| Compound | Symmetry | System | Theory | Remark | Static dielectric constant | experiment |
|---|---|---|---|---|---|---|
| In4S4TeSe | #44 | shear strain of +4.5% between the [010] and [001] directions | r2SCAN | - | 7.8 | - |
| rhombohedral PbZrO3 | #160 | - | PBEsol | doubtful: two programs disagree under PBEsol | 46.3 | PbZrO3 (Pbam): static permittivity 55 (polycrystal, 98% dense, 10 K, infrared reflectivity fit and submillimetre transmission) |
| Zn2CdC3N6 | #12 | - | r2SCAN | - | 15.2 | - |
| Al6PAs4Sb | #25 | - | PBEsol | doubtful | 11.8 | - |